{"formula": "ScV2N3", "sg": "Immm, no. 71", "xc": "PBEsol+DMFT", "largest long-lived d-shell local moment in the paramagnetic state [μ_B]": 0.525, "maximum instantaneous local moment of a d shell [μ_B]": 1.807, "quasiparticle mass renormalisation": 1.667}
{"formula": "Al4AsP3", "sg": "P3m1, no. 156", "xc": "DFT (LDA)", "bulk modulus [GPa]": 85}
{"formula": "chalcopyrite beryllium silicon nitride", "xc": "DFT (LDA)", "average volume per atom [Å3/atom]": 8.2, "experiment": "BeSiN2 (Pna21): volume 8.36 Å³/atom (diffraction)"}
{"formula": "MgZrN2", "sg": "R-3m, no. 166", "xc": "DFT (r2SCAN)", "lattice parameter a [Å]": 3.212, "unit-cell edge length c [Å]": 15.37, "volumetric mass density [g/cm^3]": 5.207, "mean nearest-neighbour distance [Å]": 2.238, "d_min(Zr–first shell) [Å]": 2.222, "longest Zr bond length in the first coordination shell [Å]": 2.222}